{"formula": "CsScBr3", "sg": "Pm-3m", "xc": "DFT (PBE)", "volume per atom [A^3/atom]": 32.9}
{"formula": "Al3CuNi", "sg": "P3m1", "case": "(11-20) surface, slab thickness = 8.1 Å", "xc": "SevenNet-l3i5 (machine-learned potential)", "surface energy γ [J/m2]": 1.33}
{"formula": "Sn3TiS8", "sg": "R-3m", "case": "substitutional Bi impurity at the Sn site, 1-in-6 replacement", "xc": "DFT (PBEsol)", "theoretical largest eigenvalue gap in the neighborhood of the Fermi level [eV]": 0.225, "theoretical E_LUMO − E_HOMO [eV]": 0.000}
{"formula": "InGa3Se4", "sg": "Cm", "xc": "PBE+D3(BJ)", "average interlayer spacing [Å]": 8.053}
{"formula": "Al2NP", "sg": "R3m", "case": "(11-20) surface, slab thickness = 5.2 Å", "xc": "hybrid DFT (HSE06)", "theoretical direct band gap [eV]": 1.688}
{"formula": "Pt3ZnS5O", "sg": "Amm2", "xc": "SevenNet-0 (machine-learned potential)", "E_form [eV atom⁻¹]": -0.34}
{"formula": "TiTa3", "sg": "Cmmm", "case": "(010) surface, slab thickness = 9.3 Å", "xc": "DFT-LDA", "work function φ [eV]": 4.37}
{"formula": "wurtzite MgO", "case": "(11-20) surface, slab thickness = 16.5 Å", "xc": "PET-OMat-S (machine-learned potential)", "surface energy γ [J/m2]": 1.35, "experiment": "MgO (Fm-3m): mean surface energy = 1.04 J/m² (total surface energy, extrapolated to 0 K, heat of solution)"}
{"formula": "ordered Sn0.25Si0.25Ge0.5", "sg": "R3m", "case": "neutral Ge-on-Si antisite defect (site 2 of 2), 32-site supercell, all Δμ = 0 relative to the elemental phases", "xc": "DFT (PBEsol)", "formation energy E_f [eV]": -0.13}
{"formula": "GeAsSe", "case": "neutral Se-on-Ge antisite (site 1 of 2) in a sheet, 24-atom cell", "xc": "PBE+D3(BJ)", "theoretical largest eigenvalue gap in the neighborhood of the Fermi level [eV]": 0.860, "theoretical E_LUMO − E_HOMO [eV]": 0.860}
{"formula": "GaAlP2", "sg": "R3m", "case": "Ge substituting for P (next to 3 Al and 1 Ga), under -2.4% of biaxial strain in the (0001) plane ({111} on the underlying cubic axes), 1 in 16", "xc": "PBE+D3(BJ)", "remark": "doubtful: the moment doesn't fit the electron count, so bands are partly filled on this k-mesh", "total spin magnetic moment of the cell [μB]": 0.556, "maximum site-projected spin moment [μB]": 0.240}
{"formula": "thortveitite-type V2Cd2O7", "xc": "DFT (PBE)", "crystallographic density D_x [g/cm^3]": 4.525, "mean nearest-neighbor separation [Å]": 1.816, "a-axis lattice constant [Å]": 7.154, "lattice parameter b [Å]": 9.173, "c-axis length [Å]": 5.053, "β (conventional cell) [deg]": 103.8, "experiment": "a = 7.079, c = 4.976 Å (powder X-ray diffraction, on the paper's own axes)"}